{"formula": "TlPaO4", "sg": "C2/c", "xc": "DFT-r2SCAN", "density [g/cm^3]": 10.24, "energy of cohesion [eV per atom]": 5.85}
{"formula": "ZnNi2MnO6", "sg": "R3", "xc": "r²SCAN+U", "E_f [eV per atom]": -1.4}
{"formula": "Pt2CuZn", "sg": "Fm-3m", "xc": "DFT-r2SCAN", "incompressibility [GPa]": 209}
{"formula": "SrPdAs2", "sg": "Cmcm", "xc": "r²SCAN+rVV10", "density [g/cm^3]": 5.99, "decomposition energy ΔEd (compound minus competing phases) [meV atom⁻¹]": -3, "energy of cohesion [eV per atom]": 4.02, "N(EF) [per eV per atom]": 0.05}
{"formula": "ThRh2Ge2", "sg": "I4/mmm", "xc": "DFT-r2SCAN", "density [g/cm^3]": 10.69, "energy of cohesion [eV per atom]": 5.84, "N(EF) [per eV per atom]": 0.642}
{"formula": "ordered Cs0.5Rb0.5H", "sg": "P4/mmm", "xc": "the Bethe-Salpeter equation (on r²SCAN's bands)", "Eb^BSE (lowest singlet exciton) [eV]": 0.488, "first bright exciton energy above S1 [meV]": 0.000, "total oscillator strength of the lowest bright exciton [per nm³]": 2.63, "polarization-maximized oscillator strength of the lowest bright excitonic transition [per nm³]": 7.9, "energy of the lowest singlet exciton relative to the lowest triplet [meV]": 288.0}
{"formula": "Ba2TiO4", "sg": "Cmcm", "xc": "r²SCAN+rVV10", "E_f [eV per atom]": -3.3, "experimental value": "Ba2TiO4 (P21/c): formation enthalpy -2243 kJ/mol"}
{"formula": "Th2PbBi", "sg": "R-3m", "xc": "DFT-r2SCAN", "cell volume per atom [Å³/atom]": 34}
{"formula": "ordered CuPSe0.5S0.5", "sg": "P21", "xc": "DFT-HSE06", "calculated band-gap energy [eV]": 1.5}
{"formula": "Lu2CoGa8", "sg": "P4/mmm", "xc": "DFT-r2SCAN", "root mean square Fermi velocity [10⁵ m/s]": 7.41, "largest plasma frequency divided by the smallest": 1.67}
{"formula": "γ-InSe", "sg": "R3m", "xc": "HISS", "calculated bandgap energy Eg from HISS [eV]": 1.47, "calculated HISS minimum direct gap minus fundamental gap [eV]": 0.00, "experimental value": "band gap 1.32 eV (rhombohedral, indirect)"}
{"formula": "AgAu", "sg": "P4/nmm", "xc": "DFT-r2SCAN", "density [g/cm^3]": 14.56, "decomposition energy ΔEd (compound minus competing phases) [meV atom⁻¹]": 37, "energy of cohesion [eV per atom]": 3.19, "N(EF) [per eV per atom]": 0.27}
{"formula": "BaAlGe", "sg": "P63/mmc", "xc": "DFT-r2SCAN", "net magnetic moment μ [Bohr magnetons per atom]": 0.0}
{"formula": "BeHCO", "sg": "P-3m1", "xc": "optB86b-vdW", "cell volume per atom [Å³/atom]": 8}
{"formula": "CaSbBr", "sg": "P4/nmm", "xc": "r²SCAN+rVV10, from the optical spectrum", "ħω_p (Drude) [eV]": 5.51}
{"formula": "SbAsTe3", "sg": "P3m1", "xc": "DFT-r2SCAN", "largest principal effective mass of holes [m_0]": 0.26, "energy separation between the highest and second-highest valence bands at the VBM k-point [eV]": 1.01, "minimum CB to CB+1 separation ΔE_min around the CBM [eV]": 0.27, "minimum splitting between the top two valence bands near the VBM [eV]": 0.46, "complexity factor for electrons calculated with the r²SCAN functional": 9.4}